First-principles data

r2SCAN+D3(BJ) gives tetragonal AgLiCl₂ in I4̄2d an E_f of -1.35 eV atom⁻¹. Experimentally, unstrained CuAlO2 (R-3m) has a volume of 10.04 Å³/atom (diffraction). GGA-PBEsol gives delafossite copper aluminum dioxide in R3̄m (-0.8% uniaxial strain along [11-20]) a cell volume per atom of 9.9 Å³ per atom. BLYP gives Al2Hf2O7 in C2/m (remark: doubtful: it includes the strain energy of another functional's geometry) an E_f of -3.32 eV atom⁻¹. r²SCAN predicts that rhombohedral Ni₃CoTa₂ in R3̄m has a density ρ of 13.18 g/cc, a mean distance to the closest neighbouring atom of 2.499 angstrom, an a of 4.719 angstrom, a lattice parameter c of 11.70 angstrom, an average distance between Co and its 6 nearest neighbours of 2.378 angstrom and an average distance between Ni and its 6 nearest neighbours of 2.366 angstrom. rVV10 gives hexagonal boron nitride in P6̄m2 (-4.5% uniaxial strain along [1-100], other dimensions held) an elastic strain energy of 53.19 meV atom⁻¹ and a longitudinal stress in uniaxial tension (+) or compression (−) of -43.12 GPa. r²SCAN gives TaNbAg in P4/nmm a c-axis resistivity–mean free path product of 14.15 10⁻¹⁶ Ω m². r2SCAN+D3(BJ) predicts that hexagonal nickel(IV) oxide in P6₃mc has a lowest optical-branch frequency at the BZ center (negative for an imaginary mode) of 35.62 1/cm. PET-OMat-S (machine-learned potential) gives cubic BiIn₄Sb₃ in P4̄3m an enthalpy of mixing ΔH_mix from the F4̄3m end members InSb and InBi of 1.101 meV atom⁻¹.